[r2SCAN meta-GGA] VW3 (Fm-3m), (211) surface: work function φ = 4.2 eV
[HSE06 hybrid DFT] kanonaite (MnAlSiO₅): computed minimum direct band gap = 4.14 eV
[r2SCAN0] cubic Sr₆ZrO₈ (Fm-3m, no. 225): average volume per atom = 17 Å³ per atom
[r2SCAN meta-GGA] Cu4CdZnSi2S8 (P-42m): K_0 = 85 GPa
[HSE06 hybrid DFT] monoclinic TbSb₃Te₆ (P2₁/m, no. 11) (remark: 4f levels left out): computed minimum direct band gap = 0.79 eV
[r2SCAN meta-GGA] NiAs-type TiSe (P63/mmc): formation energy from the elements = -1.2 eV per atom; vs measured: TiSe (phase not stated): formation enthalpy -222 kJ/mol, or -1.15 eV/atom (298.15 K, provisional value, uncertainty 42 kJ/mol, phase homogeneity range uncertain, calorimetry)
[r2SCAN+rVV10] Ca2PbSnTe4 (P4/mmm): K_0 = 44 GPa
[GW (G0W0 from HSE06)] rhombohedral Sc₂CS (R-3m, no. 166), start: HSE06: computed band gap = 0.5 eV
[r2SCAN meta-GGA] hexagonal TbNiAl (P-62m, no. 189), (20-21) slab, no spin: γ_surf = 1.5 J/m²
[r2SCAN+rVV10] Rb2HfSi3O9 (P63/m): magnetization M = 0.0 μB per atom
[r2SCAN+rVV10] rhombohedral Bi2Se3 (R-3m), (0001) surface: γ_surf = 0.1 J/m²
[r2SCAN+rVV10] monoclinic Zr₄PSe₅ (C2/m, no. 12): average volume per atom = 23 Å³ per atom
[r2SCAN+rVV10] rhombohedral PbGe₂I₆ (R-3, no. 148): barrier height for layer gliding = 1.30 meV Å⁻², interlayer sliding barrier (at the harder gap if there are two) = 1.30 meV Å⁻²
[r2SCAN+U+rVV10] Magnéli phase V₅O₉ (P-1, no. 2): average volume per atom = 10 Å³ per atom; vs measured: volume 10.09 Å³/atom (diffraction)
[HSEsol] BaTa2O6 (Pbam): computed band gap = 4.4 eV; vs measured: BaTa2O6 (orthorhombic): band gap 4.1 eV
[RPBE] cubic AgAu₇ (Fm-3m, no. 225), (111) slab: H adsorption energy (RPBE) = 0.314 eV, *CO adsorption energy ΔE from RPBE = 0.09 eV, RPBE adsorption energy of H relative to that of CO = 0.22 eV
[r2SCAN meta-GGA] tetragonal MnCo₅Ga₄ (P4/mmm, no. 123), (105) slab: γ_surf = 1.8 J/m²
[r2SCAN meta-GGA] TaWB (Ima2): average volume per atom = 13 Å³ per atom
[r2SCAN+rVV10] monoclinic Cs₂Sr₃Cl₈ (C2/m, no. 12): frequency of the softest optical mode at the Brillouin-zone center = 33 1/cm, wavenumber of the highest vibrational mode at the Brillouin zone center with TO–LO splitting = 239 1/cm
[HSE06 hybrid DFT] Fe-langasite Sr₃Fe₃SbSi₂O₁₄: formation energy from the elements = -2.5 eV per atom
[r2SCANh] Ca7Pd8SnTe8O48 (P-1): computed band gap = 1.7 eV
[r2SCANh] trigonal Ag₁₈In₈GaAl₉O₃₆ (P-3m1, no. 164): average volume per atom = 13 Å³ per atom
[r2SCAN meta-GGA] orthorhombic PdSn: elastic shear modulus = 40 GPa
[r2SCAN meta-GGA] Ni5Zn (Cmmm), (111) surface: work function φ = 4.4 eV